Experiment gives MgO (Fm-3m) a volume of 9.34 Å³/atom (296 K, diffraction). Within SG4, MgO (magnesium oxide) (F-43m) is found to have an atomic volume of 12 Å^3/atom.
MgHg<sub>2</sub>ZnTeS<sub>3</sub> (Cm) was studied in HSE, where its crystal density equals 5.775 g/cm3, its average nearest-neighbor distance equals 2.467 Å, its unit cell dimension a equals 8.422 Å, its cell length b equals 8.331 Å, its cell length c equals 7.192 Å and its angle between the a and c axes of the conventional cell equals 125.5 °.
In<sub>2</sub>BNP<sub>2</sub> (Cm) was studied in GGA-PBEsol, where its θ<sub>D</sub> from the mean sound velocity equals 409.5 K.
In<sub>3</sub>AsS<sub>2</sub> (Immm) was studied in GGA-PBEsol, where its density of states within about 0.2 eV of the Fermi energy equals 0.270 states/eV per atom, its arithmetic mean of the Voigt and Reuss shear moduli equals 31.75 GPa, its Young's modulus E in the Hill approximation equals 82.44 GPa, its Poisson's ratio (Voigt–Reuss–Hill average) equals 0.298, its polycrystalline longitudinal sound velocity equals 4.255 km s⁻¹ and its polycrystalline transverse sound velocity equals 2.281 km s⁻¹.
Within GGA-PBEsol, La<sub>3</sub>SnC (lanthanum tin carbide) (I4mm) is found to have a density of states within about 0.2 eV of the Fermi energy of 0.753 states/eV per atom, a Drude plasma energy ħω_p averaged over directions of 2.952 eV, a Drude ħω_p (ab-plane component) of 3.023 eV, a c-axis unscreened plasma energy of 2.804 eV, a product of resistivity and electron mean free path, averaged over directions of 20.73 10⁻¹⁶ Ω m² and a basal-plane resistivity scaling figure of merit (ρ<sub>0λ</sub>) of 20.44 10⁻¹⁶ Ω m².
CsVTe<sub>3</sub> (cesium vanadium telluride) (C222<sub>1</sub>) was studied in PET-OMat-S (machine-learned potential), where its heat of formation equals -0.6 eV/atom.
Within r2SCAN+D3(BJ)-ATM, Cs<sub>2</sub>TeO<sub>4</sub> (I-42m) (same cell size and shape as Rb<sub>2</sub>TeO<sub>4</sub>) (remark: without LO-TO splitting) is found to have a highest Γ-point phonon frequency of 819 1/cm.
CaLuS<sub>2</sub> (calcium lutetium sulfide) (R-3m) was studied in PET-OMat-S (machine-learned potential), where its arithmetic mean of the Voigt and Reuss shear moduli equals 47.39 GPa, its Young's modulus E in the Hill approximation equals 117.6 GPa, its single-crystal elastic constant C11 equals 136.0 GPa, its single-crystal elastic constant C12 equals 38.40 GPa, its single-crystal elastic constant C13 equals 54.06 GPa and its single-crystal elastic constant C33 equals 117.1 GPa.